First-principles data

According to PBE, bytízite (Cu₃SbSe₃) has a unit-cell edge length a of 8.090 angstrom, a lattice constant b of 10.659 angstrom and a lattice parameter c of 6.920 angstrom. Measurements on it find a = 7.981, b = 10.604, c = 6.834 Å (powder, X-ray diffraction, on the paper's own axes). At the r²SCAN0 level, tetragonal Fe₂B shows a unit-cell edge length a of 5.266 angstrom and a lattice parameter c of 4.185 angstrom. Experiment gives it a = 5.109 Å (tetragonal).